Al$_2$PtRh in P4/mmm, -0.75% biaxial strain in the (001) plane | DFT-PBE | average DOS within approximately ±0.2 eV of the Fermi level: 0.422 states/eV per atom | mean Fermi speed: 5.612 10⁵ m/s
In$_4$SeS$_3$ in P1, -1.5% biaxial strain in the (001) plane | r2SCAN+D4 | CBM effective mass: 0.30 m_e
CsO3Cl in R3m, +1.5% biaxial strain in the (11-20) plane, other dimensions held | DFT-PBE | strain energy: 0.145 meV/atom | average in-plane stress (tensile positive): 0.363 GPa
CsCl-type LaAg in Pm$\bar{3}$m, +2% biaxial strain in the (001) plane | DFT-PBE | density ρ: 7.250 g/cm³ | average distance from each atom to its closest neighbor: 3.326 Å | shortest bond length from La to its first coordination sphere: 3.326 Å | maximum first-shell La–neighbour separation r$_{max}$: 3.326 Å | out-of-plane strain normal to (001): -3.393 %
magnesium metasilicate in C2/m | rigid-ion Morse (force field) (remark: without LO-TO splitting) | highest optical phonon frequency at Γ: 983 cm-1; vs measured: MgSiO3 (R-3): highest zone-centre phonon 802 cm⁻¹ (powder, 293 K, Raman spectroscopy)
MoW$_3$S$_6$Se$_2$ in Imm2, -2% biaxial strain in the (010) plane | GFN1-xTB (tight binding) | CBM effective mass: 1.12 m_e
Ti$_2$NbHfSi$_4$ in Pmmm | RPBE | average DOS within approximately ±0.2 eV of the Fermi level: 0.565 states/eV per atom
zirconium germanate in I$\bar{4}$m2 | DFT-PBE | wavenumber of the lowest-lying optical phonon at the Brillouin zone centre (negative if imaginary): 140.3 cm-1
GaTlNi$_4$Mn$_2$ in R$\bar{3}$m | DFT-PBEsol | net magnetization: 1.01 μB/atom
antifluorite magnesium germanide, on the lattice of Mg2Si | DFT-r2SCAN | wavenumber of the lowest-lying optical phonon at the Brillouin zone centre (negative if imaginary): 227.9 cm-1
Ta7WC6Si2 in Cm, +1.6% uniaxial strain along [001] | DFT-PBEsol | average DOS within approximately ±0.4 eV of the Fermi level: 0.394 states/eV per atom
HgP$_2$Cr$_2$O$_8$ in Fddd | PBE+U | ΔH$_f$: -2.23 eV/atom
germanium diselenide in Ibam | DFT (LDA) | CBM effective mass: 0.47 m_e
Ni$_2$PdFe$_3$ in C2/m, +1% biaxial strain in the (001) plane | DFT-PBEsol | net magnetization: 1.59 μB/atom
Ge$_4$SSe$_2$Te in Pm, +2% biaxial strain in the (001) plane | GW (G0W0@PBE) | computed E$_g$: 1.10 eV
Co$_4$YSrC$_4$ in F222, -2% biaxial strain in the (001) plane | DFT-PBEsol | volume: 11.0 Å³ per atom
rhombohedral BTO, -1.5% uniaxial strain along [0001] | PET-MAD-S 1.6 (machine-learned potential) | strain energy: 2.142 meV/atom | axial stress under uniaxial loading (tensile positive): -3.599 GPa
NbLaS$_4$ in Cm, at 1.5 GPa | DFT (LDA) | computed E$_g$: 0.00 eV
Pt$_7$IrSi$_8$ in Pm, +1.5% biaxial strain in the (100) plane | DFT-r2SCAN | lattice parameter a: 5.500 Å | unit cell dimension b: 7.305 Å | lattice parameter c: 6.061 Å | density ρ: 12.16 g/cm³ | average distance from each atom to its closest neighbor: 2.416 Å | shortest bond length from Pt to its first coordination sphere: 2.407 Å
MnTiSr$_2$O$_6$ in P4/mmm | DFT-r2SCAN (remark: not the ground state; doubtful) | average DOS within approximately ±0.2 eV of the Fermi level: 0.052 states/eV per atom | spin polarization near E$_F$: -26.47 %
tetragonal SrC2 in I4/mmm, +1.5% uniaxial strain along [110] | DFT-PBEsol | volume: 18.9 Å³ per atom; vs measured: unstrained SrC2 (I4/mmm): volume 19.09 Å³/atom (diffraction)
PbCdO$_2$ in P4mm, at 1.5 GPa | HSE06@PBE | computed E$_g$: 2.25 eV
HfZrO4 in P-4m2, -0.8% uniaxial strain along [110] | DFT-r2SCAN | CBM effective mass: 0.93 m_e
NbTl$_3$Se$_4$ in I$\bar{4}$3m, on the lattice of Tl3VSe4 | DFT-PBE | wavenumber of the lowest-lying optical phonon at the Brillouin zone centre (negative if imaginary): 30.72 cm-1 | average high-frequency dielectric constant: 8.251 | direction-averaged n(0): 2.872 | optical anisotropy Δn (n$_e$ − n$_o$): 0.000
WSnO$_5$ in Pm, -1% biaxial strain in the (001) plane | PET-OMat-S (machine-learned potential) | volume: 14.0 Å³ per atom
tin diiodide, 2D slab, on the lattice of PbI2 | SCAN | computed E$_g$: 2.21 eV
Bi$_2$MgO$_5$ in Cmcm | DFT-PBEsol | lattice parameter a: 4.263 Å | unit cell dimension b: 10.74 Å | lattice parameter c: 10.84 Å | density ρ: 6.994 g/cm³ | average distance from each atom to its closest neighbor: 2.131 Å
Eu$_2$SeTe in P4/mmm | MACE-MPA-0 (machine-learned potential) | wavenumber of the lowest-lying optical phonon at the Brillouin zone centre (negative if imaginary): 44.31 cm-1
Si3CGe2 in P3m1 | DFT-PBEsol | volume: 17.3 Å³ per atom
PtTe in R$\bar{3}$m | PBE+D3(BJ) | volume: 22.3 Å³ per atom; vs measured: volume 22.65 Å³/atom (diffraction)
Mn$_2$SrP$_2$O$_8$ in P$\bar{3}$ | PBE+U | ΔH$_f$: -2.81 eV/atom
1T-PtS2 in P-3m1, -3.6% biaxial strain in the (0001) plane, other dimensions held | rev-vdW-DF2 | strain energy: 43.57 meV/atom | average in-plane stress (tensile positive): -11.30 GPa